Compound	Symmetry	System	experimental value	Theory	Remark	Result
CdZnHg<sub>2</sub>STe<sub>3</sub>	Amm2	-	-	OFR2	-	atomic volume 30 Å³ per atom
KRhSe<sub>2</sub>	R3m	-	-	PBEsol	without LO-TO splitting	highest-frequency Γ mode without LO–TO splitting 237 cm⁻¹
W3CrSi2C6	P3m1	-	-	r²SCAN	without LO-TO splitting	highest-frequency Γ mode without LO–TO splitting 771 cm⁻¹
AgVF6	C2/m	+1% uniaxial strain along [010]	-	HSE06	-	calculated E<sub>g</sub>^dir 2.120 eV
Al6N5P	P31m	-	-	PET-OMAD-S (machine-learned potential)	without LO-TO splitting	highest-frequency Γ mode without LO–TO splitting 719 cm⁻¹
HgPbCl<sub>6</sub>	R-3	-	-	PBEsol	-	atomic volume 26 Å³ per atom
As4O2Se3S	P1	-	-	r²SCAN+D3(BJ)	-	density 4.584 g/cm^3; avg. NN distance r<sub>NN</sub> 2.135 Å; lattice constant a 4.339 Å; lattice constant b 5.564 Å; unit-cell parameter c 9.185 Å; average distance from S to its 2 nearest neighbors 2.299 Å
Cd3In3P3Se2S	Cm	-	-	HSE06	-	lattice constant a 7.292 Å; lattice constant b 12.63 Å; unit-cell parameter c 7.360 Å; density 5.007 g/cm^3; avg. NN distance r<sub>NN</sub> 2.564 Å; lattice angle β of the conventional cell 109.3 deg
MnP-type NiSi	Pnma	+2.25% uniaxial strain along [010]	-	r²SCAN	-	longest Ni–neighbour distance in the first coordination sphere 2.699 Å; average strain perpendicular to the loading direction -0.911 %
TiB	I41/amd	-	TiB (rhombic, Pnma): resistivity 40 μΩ cm	PBEsol	-	bulk resistivity at room temperature 20 μΩ-cm
Mg<sub>3</sub>Zn<sub>3</sub>SiO<sub>8</sub>	C2/m	-	-	SevenNet-l3i5 (machine-learned potential)	-	atomic volume 10 Å³ per atom
Na2AsPS4	P1	+2% uniaxial strain along [001]	-	PBEsol	-	E<sub>strained</sub> − E<sub>unstrained</sub> 0.400 meV/atom; applied uniaxial stress (σ > 0 for tension) 0.288 GPa
HfZr<sub>2</sub>C<sub>2</sub>	R-3m	-	-	PBEsol	-	elastic modulus C<sub>33</sub> 266.2 GPa; elastic modulus C<sub>44</sub> 49.86 GPa; ħω_p (directional average) 3.073 eV; basal-plane Drude plasma energy ħω_p 3.450 eV; bare c-axis plasma frequency ω<sub>p</sub>,c 2.130 eV; directionally averaged resistivity–mean free path product 21.59 10⁻¹⁶ Ω m²
stishovite (SiO2)	P42/mnm	-3% uniaxial strain along [100]	unstrained SiO2 (P42/mnm): optical gap 8.75 eV (single crystal, 290 K, optical absorption threshold)	PBEsol+D3	-	calculated E<sub>g</sub>^dir 5.737 eV
Ruddlesden-Popper barium orthostannate	-	-	a = 4.14, c = 13.295 Å (K2MgF4 type); Ba2SnO4 (I4/mmm): density 6.4 g/cm³ (nanostructure, experimental, nanocrystalline powder, hydrostatic in toluene)	r²SCAN	-	lattice constant a 4.159 Å; unit-cell parameter c 13.31 Å; density 6.598 g/cm^3; avg. NN distance r<sub>NN</sub> 2.235 Å; shortest Sn–neighbor distance in the first coordination shell 2.066 Å; longest Sn–neighbour distance in the first coordination sphere 2.079 Å
B1 gallium nitride	-	biaxial ε<sub>∥</sub> = +3%, (110) plane	-	GFN1-xTB (tight binding)	-	E<sub>strained</sub> − E<sub>unstrained</sub> 11.86 meV/atom; mean in-plane stress (negative in compression) 5.372 GPa
Ba<sub>2</sub>Zn<sub>4</sub>Bi<sub>3</sub>P	C222	biaxial ε<sub>∥</sub> = -1.5%, (001) plane	-	SOGGA	-	mean in-plane stress (negative in compression) -1.857 GPa
KLaGeF<sub>6</sub>	P3	-	-	PBEsol	-	density 4.388 g/cm^3; avg. NN distance r<sub>NN</sub> 2.233 Å; lattice constant a 6.543 Å; unit-cell parameter c 3.721 Å; ⟨d<sub>NN</sub>⟩ (Ge site, 9-fold coordination) 2.623 Å
aluminum antimonide	P6<sub>3</sub>/mmc	biaxial ε<sub>∥</sub> = +2%, (0001) plane	unstrained AlSb (F-43m): volume 28.86 Å³/atom (diffraction)	r²SCAN	-	atomic volume 24 Å³ per atom
Na<sub>2</sub>AlGaS<sub>4</sub>	I-42m	-	-	WC	-	G<sub>VRH</sub> 18.95 GPa; E<sub>VRH</sub> 48.56 GPa; elastic modulus C<sub>11</sub> 50.38 GPa; elastic modulus C<sub>12</sub> 31.57 GPa; elastic modulus C<sub>13</sub> 11.50 GPa
Ti<sub>3</sub>Ru	Immm	-	-	PBEsol	-	bulk modulus B 158 GPa
NiPtCl<sub>6</sub>	R-3	-	-	LAK	-	net magnetization 0.3 Bohr magnetons per atom
In<sub>4</sub>Pd<sub>4</sub>BiSb<sub>3</sub>	P-43m	-	-	MACE-MPA-0 (machine-learned potential)	without LO-TO splitting	highest-frequency Γ mode without LO–TO splitting 138 cm⁻¹
CsNiH	Cmcm	on the lattice of FrNiH	-	HSE06	doubtful	calculated E<sub>g</sub>^dir 0.580 eV